First-principles data

Al4Se3SH4 (No. 1) by r²SCAN+D3(BJ) -> average volume per atom 20.7 A^3/atom
ordered Mg0.5Zn0.5O (No. 123) by PET-OMAD-S (machine-learned potential) -> average volume per atom 9.5 A^3/atom
ThSi2-type YSi2, uniaxial strain ∥ [100]: -3% by HSE06 -> average volume per atom 18.9 A^3/atom; vs experiment: unstrained YSi2 (P6/mmm): volume 17.71 Å³/atom (diffraction)
PdSrTe (No. 187) by rev-vdW-DF2 -> average volume per atom 27.2 A^3/atom
In2Al2V2Hf (No. 44) by r2SCAN -> average volume per atom 17.3 A^3/atom
Hg2Cu2La (No. 69) by r2SCAN -> average volume per atom 21.0 A^3/atom
InB3N4 (No. 215), under biaxial strain of +1% in the (111) plane by r2SCAN -> average volume per atom 8.2 A^3/atom
Ga2In3P2Sb3 (No. 160) by SevenNet-l3i5 (machine-learned potential) -> average volume per atom 29.7 A^3/atom
SnPdAu2 (No. 160) by TM -> average volume per atom 19.4 A^3/atom
Mg3Cd3S4Te2 (No. 156) by PET-OMat-S (machine-learned potential) -> average volume per atom 28.0 A^3/atom
Au2SrTe2 (No. 164) by LDA -> average volume per atom 27.7 A^3/atom
RuBa2H6 (No. 225) by PET-OMAD-S (machine-learned potential) -> average volume per atom 14.0 A^3/atom